## Mg2Zn4SSe2Te3 (Pm)
HSE results
remark: doubtful: it includes the strain energy of another functional's geometry
Zn₆SSe₂Te₃–Mg₆SSe₂Te₃ mixing energy (Pm endmembers as reference): 12.90 meV atom⁻¹

## InAl3Se4 (P63mc)
rVV10 results
remark: doubtful
CBM effective mass: 0.44 m_e

## rock-salt CdO
HSE06+D3(BJ) results
highest phonon frequency at q = 0 for the cell used in the calculation: 453.5 cm^-1

## Pt₅SnP (P4/mmm, #123)
HSEsol results
lowest Γ-point phonon frequency excluding acoustic modes (imaginary reported as negative): 53.97 cm^-1

## rock-salt SrO (Fm-3m)
HSE06+BSE results
refractive index at 589 nm including excitonic effects: 2.098
observed: refractive index 1.871 (at 589 nm)

## AlInSi₂O₇ (C2, #5)
r²SCAN results
CBM effective mass: 0.45 m_e

## GeNi₃Si₂ (P4mm, #99)
DFT-LDA results
volume per atom: 12 Å³/atom

## CsCl-type AuMg, biaxial ε∥ = +1.5%, (001) plane
EAM (force field) results
volume per atom: 19 Å³/atom
observed: unstrained AuMg (Pm-3m): volume 17.31 Å³/atom (diffraction)

## Ge5Si2C (P3m1), -1.5% uniaxial strain along [11-20]
TASK results
DOS within ~0.2 eV of EF: 0.053 states/eV per atom

## Nb₄GeSiN₂ (P6̄m2, #187)
GGA-PBEsol results
lowest Γ-point phonon frequency excluding acoustic modes (imaginary reported as negative): 102.5 cm^-1
basal-plane ρe-ph at 300 K: 29.49 μΩ cm
phonon-induced electrical resistivity in the c direction at 300 K: 26.44 μΩ cm
λep: 0.715
mean free path le of conduction electrons at 300 K: 4.344 nm

## Hf₆Mn₃Ni₂Ir (Immm, #71)
r²SCAN results
theoretical density: 13.44 g cm⁻³
average nearest-neighbor distance: 2.731 Å
lattice parameter a: 4.486 Å
lattice parameter b: 6.330 Å
length of lattice vector c: 13.45 Å
average distance between Ir and its 8 nearest neighbours: 2.762 Å

## Pt₄SnSi₃S₄ (P1, #1)
GGA-PBEsol results
orientationally averaged electronic relative permittivity εr,∞: 16.20
n∞ (orientational average): 4.024

## Ga₂Al₂N₃P (P3m1, #156)
HSE results
volume per atom: 13 Å³/atom

## Ti₆ZnAs₂ (P6̄2m, #189)
DFT-LDA results
formation energy: -0.7 eV atom⁻¹

## InAl₃PSb₃ (R3m, #160), constrained to the GaAl₃PSb₃ lattice
HSE results
calculated energy band gap: 1.1 eV

## Ni₂PtSe₆ (R3̄, #148)
DFT-LDA results
DOS within ~0.4 eV of EF: 0.441 states/eV per atom
highest phonon frequency at q = 0 for the cell used in the calculation: 261.7 cm^-1